Simulation summary

Calculations on a neutral germanium-site vacancy (site 2 of 2) in ordered Sn0.5GeSi1.5N4 (Pm, #6) (28-atom cell) with r²SCAN (remark: doubtful) yield a largest spin moment on one atom of 0.946 μB. Calculations on a neutral hydrogen-site vacancy in H1 In1 S1 (P-1, #2) (24-atom cell) with PBEsol+SOC (remark: doubtful: differences from other cells or methods may come from unequal k-meshes, smearings or other settings) yield a largest spin moment on one atom of 0.358 μB. Calculations on ordered CuSn0.5Si0.5F6 (P-1, #2) with HSE06 yield a largest spin moment on one atom of 0.876 μB and an energy of mixing from CuSiF6 and CuSnF6 in the P-1 structure of 10.99 meV/atom. With r²SCAN, we obtain for Al2 Mn2 P1 S13 Y6 (P1, #1) (remark: not the ground state) a largest spin moment on one atom of 4.158 μB. With r2SCAN+D3(BJ), we obtain for a (11-20)-oriented surface of O12 Ti6 W1 (R-3, #148) (9.0 Å film) a largest spin moment on one atom of 0.659 μB. With PBEsol, we obtain for RbMnCl3 (P4/mbm) (remark: not the ground state) a largest spin moment on one atom of 4.442 μB. Experimentally, RbMnCl3 (phase not stated) has an ordered moment of 4.2 μB (for Mn, 4.2 K, from (102) magnetic line, neutron diffraction). Calculations on Ag2 Cr2 S6 Sb1 (C2/m, #12) with HISS yield a largest spin moment on one atom of 2.933 μB. With r2SCAN+D3(BJ), we obtain for Cu2 H3 K1 O10 Se2 (C2/m, #12) a largest spin moment on one atom of 0.724 μB. With r²SCAN, we obtain for Mn substituting for Ti in Ti2NbIn (Fm-3m) (1 in 16) a largest spin moment on one atom of 3.694 μB. With MS0, we obtain for Br3 Fr1 Mn1 (P6_3/mmc, #194) (remark: not the ground state) a largest spin moment on one atom of 4.532 μB. Calculations on a 2D sheet of tolbachite (CuCl2) (3 layers) with r2SCAN+D3(BJ) yield a largest spin moment on one atom of 0.551 μB. Calculations on a (1 0 0)-oriented surface of Cu1 Fe1 O3 S1 Sr2 (P4/nmm, #129) (7.7 Å film) with r²SCAN yield a largest spin moment on one atom of 3.911 μB. With r²SCAN, we obtain for Mn1 S5 Se1 Ti2 (Cm, #8) a largest spin moment on one atom of 3.094 μB. Calculations on the (110) surface of FeBi2F8 (C2/m) (11.5 Å film) with HISS yield a largest spin moment on one atom of 3.615 μB. Calculations on Ga2 Mn1 O4 (I-4, #82) with LDA+U yield a largest spin moment on one atom of 4.614 μB. In the lab, Ga2 Mn1 O4 (cubic, Fd-3m) shows an ordered moment of 3.6 μB (for Mn, 4.2 K). With HISS, we obtain for Ba1 O8 Ru2 (P-1, #2) a largest spin moment on one atom of 0.474 μB. With r2SCAN+rVV10, we obtain for substitutional indium on the tungsten site in a sheet of ordered W0.5Mo0.5S0.5Se1.5 (1 in 6) a largest spin moment on one atom of 0.469 μB. With HISS, we obtain for a (0 0 1)-oriented surface of orthorhombic perovskite ScCrO3 (5.0 Å film) (remark: not the ground state) a largest spin moment on one atom of 2.534 μB. With r²SCAN, we obtain for a neutral In vacancy (site 7 of 7) in In7P2Sb5 (Cm) (42-atom cell) a largest spin moment on one atom of 0.534 μB. Calculations on Ni2 O7 P1 V1 (Cm, #8) with r²SCAN yield a largest spin moment on one atom of 1.685 μB. Calculations on MnO2 (Fd-3m) with PBEsol+U (remark: not the ground state) yield a largest spin moment on one atom of 3.146 μB. Experimentally, MnO2 (P42/mnm) has an ordered moment of 2.34 μB (for Mn). Calculations on Ge1 Mn2 Se4 (I-42m, #121) with HSE06 (remark: not the ground state) yield a largest spin moment on one atom of 4.505 μB. With HSE06, we obtain for substitutional cadmium on the thallium site in I2 K1 Tl1 (R-3m, #166) (1 in 7) (remark: doubtful) a largest spin moment on one atom of 0.553 μB. Calculations on Na16 Sb1 Se15 (P3m1, #156) with r2SCAN+rVV10 yield a largest spin moment on one atom of 0.278 μB.